Calculated properties

DFT-LDA run on NaRhSe2 (R-3m) finished: hole eff. mass (directional harmonic avg.) = 1.541 m_0
HSE run on Fe4Zn3 (I4/mmm) finished: calculated electronic band gap = 0.00 eV
SevenNet-0 (machine-learned potential) run on PtAg2Hg2Cu3 (Pmmm) (remark: doubtful: the cell and its end members may not have kept one structure) finished: E_mix (ref. PtHg4Cu3 and PtAg4Cu3, both Pmmm) = -24.44 meV per atom
WC run on Sc3Pd2Al3Si (P-62m) finished: density of electronic states g(E) within roughly 0.2 eV on either side of the Fermi level = 0.438 states/eV per atom
HSE run on Rh2ZnSn4 (R-3m), Ga_Zn, substitution level 1/4 finished: substitution energy E_sub = -0.25 eV
PBEsol+D3(BJ) run on (010) AgCdInSe3 surface (Cm), 6.4-Å-thick slab finished: ionisation energy = 5.45 eV
HSE12s run on ilmenite NiTiO3 (R-3) (remark: not the ground state) finished: calculated largest eigenvalue gap in the neighborhood of the Fermi level = 4.880 eV, calculated E_LUMO − E_HOMO = 4.880 eV, highest spin moment of any atom = 1.798 μB [measured: ordered moment = 2.25 μB (powder, for Ni, neutron diffraction)]
r2SCAN+D3(BJ) run on laitakarite (Bi4Se3) (R-3m), Te_Se (3-fold site), substitution level 1/12 finished: substitution energy E_sub = 0.27 eV